- vacancy-ordered double perovskite Cs2TeBr6 (Fm-3m): rSCAN theoretical lowest direct bandgap 2.468 eV
- Ga2Al5P4Bi3 (R3m): TASK mean density of states in a window of roughly ±0.4 eV centred on E_F 0.031 states/eV per atom
- Ti4TaRu3Al2 (P4mm): GGA-PBEsol lowest zone-centre optic mode frequency (negative when imaginary) 58.94 cm⁻¹
- NiTe (R-3m), -1% uniaxial strain along [1-100]: rVV10 atomic volume 22.1 Å3/atom; vs observed: unstrained NiTe (P63/mmc): volume = 18.45 Å³/atom (diffraction)
- SrInP (P3m1): GGA-PBEsol atomic volume 27.6 Å3/atom
- Ba2Au2SnAs (P-6m2): GGA-PBEsol bulk modulus B_0 53 GPa
- TeSeO6 (Pnn2): GGA-PBEsol (remark: doubtful) average high-frequency dielectric constant 4.729, directionally averaged long-wavelength refractive index 2.175
- RhCuAl2 (P63mc): LDA (VWN) theoretical electronic band gap 0.00 eV
- ScCu4Cd (F-43m): r²SCAN mean density of states in a window of roughly ±0.2 eV centred on E_F 0.466 states/eV per atom
- Ta4Al3GaB4 (Cm): SCAN mean density of states in a window of roughly ±0.4 eV centred on E_F 0.337 states/eV per atom
- WCrB2 (Amm2): HISS atomic volume 9.1 Å3/atom
- Ba2Bi2O2S3 (C2/m), -2.25% biaxial strain in the (100) plane, other dimensions held: r²SCAN0 theoretical lowest direct bandgap 3.232 eV